Computed values

Q: What does DFT-PBEsol give for cubic Nb3Sn (-1.6% uniaxial strain parallel to [001])?
A: The volume is 18.1 Å³/atom.
Experiment gives unstrained Nb3Sn (Pm-3n) a volume of 18.33 Å³/atom (diffraction).